Calculated properties

| formula | space group | system | measured | theory | volume [Å³ per atom] |
|---|---|---|---|---|---|
| InBNAs | P3m1 | - | - | DFT (PBEsol) | 14.8 |
| PbTiO₃ | Amm2 | - | PbTiO3 (P4mm): volume 12.66 Å³/atom (90 K, diffraction) | SevenNet-l3i5+D3(BJ) (machine-learned potential) | 12.6 |
| Hf₄SSe₇ | P3m1 | (0001)-plane biaxial strain: +1% | - | optB88-vdW | 25.6 |
| WGeSi | Cmcm | -0.8% uniaxial strain parallel to [100] | - | PET-OMAD-S (machine-learned potential) | 14.1 |